Simulation summary

r2SCAN+rVV10 run on thallium indium sulfide-III in No. 194 finished: atomic volume = 23.7 Å³/atom; vs experiment: volume = 23.63 Å³/atom (diffraction)